DFT results

TmNi3As2 [Pmmn] by r²SCAN+rVV10 (remark: 4f moments left out) => magnetic moment per atom 0.0 Bohr magnetons per atom
SmTiCo11 [Imm2] by r²SCAN => atomic volume 13 A^3/atom
ZrVCo [Amm2], (102) surface by r²SCAN => surface energy γ 2.4 J/m^2
orthorhombic CaTiO3 by HSE => calculated band gap 4.0 eV; vs experiment: band gap = 3.2 eV (powder, 295 K, UV-vis absorption)
PbY2O2 (102) surface [I4/mmm] by r²SCAN => surface energy γ 0.9 J/m^2
Sm2Pd4Ga3 [C2/m] by r²SCAN (remark: 4f moments left out) => magnetic moment per atom 0.0 Bohr magnetons per atom
Sm2B4O9 [P-1] by r²SCAN => ρ 5.62 g/cm^3, formation energy ΔEcp relative to the most competing phases 2 meV per atom
LiNiVO4 [P4_322] by HSE (remark: the magnetic order is undecided) => magnetic moment per atom 0.0 Bohr magnetons per atom
Ni16ZrSi15O48 [P1] by r²SCAN+U => ρ 4.39 g/cm^3, formation energy ΔEcp relative to the most competing phases 40 meV per atom
ZrMoO5 [C2/c] by the study of doping limits (r²SCAN, against HSE06's band edges) => E_CBM − E_pin for n-type doping 0.81 eV, p-type dopability limit above the valence band edge 2.10 eV
Mg6CdIn [P-6m2] by r²SCAN => formation enthalpy -0.1 eV atom⁻¹
TaSi15C16 [Cm] by r²SCAN => ρ 3.89 g/cm^3, formation energy ΔEcp relative to the most competing phases 127 meV per atom, cohesive energy (E_coh) 6.44 eV atom⁻¹
BiICl2 [C2/m] by HSE => calculated smallest valence-to-conduction band separation at the same k-point 3.41 eV
Sr2Ta2O7 [Cmcm] by HSE => atomic volume 14 A^3/atom; vs experiment: Sr2Ta2O7 (Cmc21): volume = 13.84 Å³/atom (diffraction)
Mg2GaSbN4 [Pmn2_1] by r²SCAN => bulk modulus B 143 GPa
Re3Co [P6_3/mmc] by r²SCAN => mean E_vac for a set of vacancies 3.18 eV